Calculated properties

Within HSE06, Ca2MnO4 in I4/mmm (remark: not the ground state) is found to have a largest spin moment on one atom of 2.619 μB. In the lab, Ca2MnO4 (I4/mmm) shows an ordered moment of 2 μB (tetragonal, for Mn, 4.2 K).
Within HSE06+D3(BJ), rhombohedral Sc2GeI2 in #166 (on the lattice of Sc2GeAt2) is found to have a theoretical smallest direct gap of 1.302 eV.
tetragonal Ni4Pd4Fe in #139 (-1.5% biaxial strain in the (110) plane) was studied in EAM (force field), where its energy relative to the unstrained cell equals 2.559 meV/atom and its mean in-plane stress, positive in tension equals -2.214 GPa.
Ni2CuIn2 in P-3m1 (-3% biaxial strain in the (0001) plane) was studied in MGGAC, where its density of states within about 0.2 eV of the Fermi level equals 0.546 states/eV per atom.
cubic Cu4TaMg in #216 (+1.5% biaxial strain in the (001) plane, other dimensions held) was studied in optB88-vdW, where its density of states within about 0.2 eV of the Fermi level equals 0.743 states/eV per atom.
orthorhombic In2NiIr2Ti3Si in #38 was studied in GGA-PBEsol, where its formation energy equals -0.6 eV/atom.
tetragonal TaNb4C4 in #87 was studied in r²SCAN, where its formation energy equals -0.7 eV/atom.
rhombohedral RhOsSr2O6 in #148 was studied in HSE06, where its theoretical band gap equals 1.4 eV.
cubic LuPo in #225 was studied in r2SCAN+SOC, where its density of states within about 0.2 eV of the Fermi level equals 0.659 states/eV per atom and its mean Fermi velocity equals 6.878 10⁵ m/s.
orthorhombic Ca3SiO in #74 was studied in HSE03, where its theoretical smallest direct gap equals 0.478 eV. Experimentally, Ca3SiO (Imma) has a band gap of 0.87 eV (powder, diffuse reflectance).
Within vdW-DF-cx, orthorhombic Cu4CdCaO6 in #25 (-0.5% biaxial strain in the (001) plane) is found to have a theoretical band gap of 0.0 eV.
triclinic C22H19NOSe in #1 (at 1 GPa) was studied in r2SCAN+rVV10, where its theoretical smallest direct gap equals 2.289 eV.